Simulation summary

Q: What does PBE give for a sheet of SnBiSbTe4 (-1.5% biaxial strain in its plane)?
A: The conduction-band effective mass is 0.11 mₑ.

Q: What does LDA give for Ag2HgTiO4 (P-3m1)?
A: The electronic density of states near the Fermi level (within about 0.2 eV) is 0.946 states/eV per atom.

Task: estimate the PBEsol result for Li2HgSiTe4 (I-42m) (remark: doubtful).
Answer: orientationally averaged effective hole mass (harmonic average) 0.306 mₑ

Q: What does PBE give for tetragonal ordered Sn₁.₅Ge₀.₅C (I4̄m2, tetragonal) (-0.75% uniaxial strain parallel to [110])?
A: The volume per atom is 20.2 Å³/atom.

Task: estimate the PBEsol result for cubic nickel (Fm3̄m, cubic) (under 6 GPa).
Answer: unit cell dimension a 3.433 angstrom, theoretical density 9.632 g/cm^3, avg. NN distance rNN 2.428 angstrom, shortest bond length from Ni to its first coordination sphere 2.428 angstrom, first-shell Ni bond distance (max.) 2.428 angstrom and relative change in volume ΔV/V0 -2.516 %
Experimentally, Ni (Fm-3m) at ambient pressure has a = 3.524 Å (powder, standard reference value, from (222) reflection, X-ray diffraction) and a density of 8.902 g/cm³ (99.95% pure).

Q: What does PBE give for cubic Na₃CaLaSe₄ (P4̄3m, cubic)?
A: The formation energy per atom is -1.38 eV atom⁻¹.

Q: What does PBE give for rhombohedral B₂NP (R3m, rhombohedral) (Pm-ordered, unlike-pair fraction 50%)?
A: The volume per atom is 8.9 Å³/atom.

Task: estimate the optB88-vdW result for rhombohedral NiPt (R3̄m, rhombohedral) (under 1.5 GPa).
Answer: electronic density of states near the Fermi level (within about 0.2 eV) 1.493 states/eV per atom, mean Fermi velocity ⟨vF⟩ 3.210 10⁵ m/s, spin polarisation near the Fermi level -62.09 % and largest atomic spin magnetic moment 0.753 Bohr magnetons
Experimentally, Ni0.5Pt0.5 (alloy, Fm-3m) at ambient pressure has an ordered moment of 0.28 μB (for Ni, magnetic diffuse neutron scattering).

Q: What does PBEsol give for monoclinic BaPbSn₂S₄ (C2/m, monoclinic) (biaxially strained by +1.5% in the (010) plane)?
A: The volume per atom is 27.0 Å³/atom.

Task: estimate the MACE-MPA-0 (machine-learned potential) result for monoclinic NiCuAl (Cm, monoclinic) (-1.2% uniaxial strain parallel to [001]).
Answer: volume per atom 12.2 Å³/atom

Q: What does optB88-vdW give for PbSiAs2 (P3m1)?
A: The formation energy per atom is 0.07 eV atom⁻¹.

Q: What does LDA give for hexagonal WVS₂Se₂ (P6̄m2, hexagonal) (-1% uniaxial strain parallel to [11̄00])?
A: The electronic density of states near the Fermi level (within about 0.2 eV) is 0.561 states/eV per atom and the largest atomic spin magnetic moment is 0.000 Bohr magnetons.

Q: What does LAK give for monoclinic OsIrSe₄ (P2/m, monoclinic)?
A: The electronic density of states near the Fermi level (within about 0.2 eV) is 0.934 states/eV per atom.

Q: What does PBEsol give for Hg6SSe4Te (P3m1)?
A: The theoretical density is 7.932 g/cm^3, the avg. NN distance rNN is 2.642 angstrom, the unit cell dimension a is 4.357 angstrom, the c lattice constant is 21.38 angstrom and the average distance from the Hg site to its 4 nearest neighbors is 2.672 angstrom.

Task: estimate the WC result for monoclinic CoPt₄Ni₃Si₈ (Pm, monoclinic) (+2.4% strain along [001], no Poisson relaxation).
Answer: electronic density of states near the Fermi level (within about 0.4 eV) 0.297 states/eV per atom

Q: What does PET-OMAD-S (machine-learned potential) give for tetragonal Hf₃Zr₃SiN₇ (I4mm, tetragonal)?
A: The lowest zone-center optical phonon frequency (negative if imaginary) is -371.4 cm⁻¹.

Task: estimate the vdW-DF2 result for CaLa2S4 (I-42d) (+2% biaxial strain in the (001) plane).
Answer: conduction-band effective mass 0.66 mₑ

Q: What does PBE+D3(BJ) give for monoclinic In₄Ga₄SSe₇ (Pm, monoclinic) (-1.2% uniaxial strain parallel to [010])?
A: The calculated direct band gap is 0.522 eV.

Q: What does PBE give for CdZn2S2Te (Imm2) (on the lattice of MgZn2S2Te)?
A: The calculated energy gap is 0.62 eV.

Q: What does PW91 give for an atomically thin sheet of molybdenum ditelluride?
A: The electronic density of states near the Fermi level (within about 0.2 eV) is 0.221 states/eV per atom.

Q: What does PBE give for Cu2InSb (P4/mmm) (remark: doubtful)?
A: The electronic density of states near the Fermi level (within about 0.2 eV) is 0.389 states/eV per atom.

Task: estimate the PBEsol result for ThCr2Si2-type LaCo₂P₂ (I4/mmm, tetragonal) (+3% biaxial strain in (110), no Poisson relaxation).
Answer: electronic density of states near the Fermi level (within about 0.2 eV) 0.875 states/eV per atom and mean in-plane stress σ∥ (positive = tensile) 7.606 GPa

Q: What does SevenNet-0 (machine-learned potential) give for monoclinic Pd₃PtGe₂Si₂ (Pm, monoclinic) (+0.5% uniaxial strain parallel to [100])?
A: The volume per atom is 15.9 Å³/atom.

Task: estimate the vdW-DF result for HfSnS2Se2 (Pm) (+1.6% biaxial strain in the (100) plane).
Answer: volume per atom 28.1 Å³/atom

Q: What does PBE give for monoclinic Pb₈Cd₂S₅Te₅ (Cm, monoclinic) (-1% uniaxial strain parallel to [100])?
A: The energy difference ΔE with respect to the unstrained lattice is 0.557 meV atom⁻¹ and the σ (uniaxial, tension positive) is -0.537 GPa.

Q: What does PBE give for cubic LiRuCd₂ (Fm3̄m, cubic) (remark: doubtful)?
A: The theoretical density is 8.063 g/cm^3.

Task: estimate the r²SCAN result for trigonal Ge₂SbAlTe₅ (P3m1, trigonal) (P3m1-ordered, unlike-pair fraction 30%).
Answer: calculated energy gap 0.00 eV

Q: What does PBE+D3(BJ) give for trigonal PbGeCS (P3m1, trigonal) (biaxially strained by -1.5% in the (0001) plane) (remark: doubtful)?
A: The electronic density of states near the Fermi level (within about 0.2 eV) is 0.127 states/eV per atom.

Q: What does vdW-DF-cx give for NbMoN2 (P63/mmc) (+0.8% uniaxial strain along [0001])?
A: The electronic density of states near the Fermi level (within about 0.2 eV) is 0.349 states/eV per atom.

Task: estimate the PBE result for monoclinic InCu₇O₄ (C2/m, monoclinic) (+3.6% biaxial strain in (001), no Poisson relaxation) (remark: doubtful).
Answer: conduction-band effective mass 0.55 mₑ

Task: estimate the PBEsol result for trigonal MnCo₂ (P3̄m1, trigonal).
Answer: theoretical density 9.583 g/cm^3, avg. NN distance rNN 2.401 angstrom, unit cell dimension a 2.413 angstrom, c lattice constant 5.937 angstrom and average distance from the Mn site to its 12 nearest neighbors 2.407 angstrom

Q: What does PET-OMat-S (machine-learned potential) give for trigonal Hf₂NbMoN₄ (P3m1, trigonal)?
A: The volume per atom is 11.4 Å³/atom.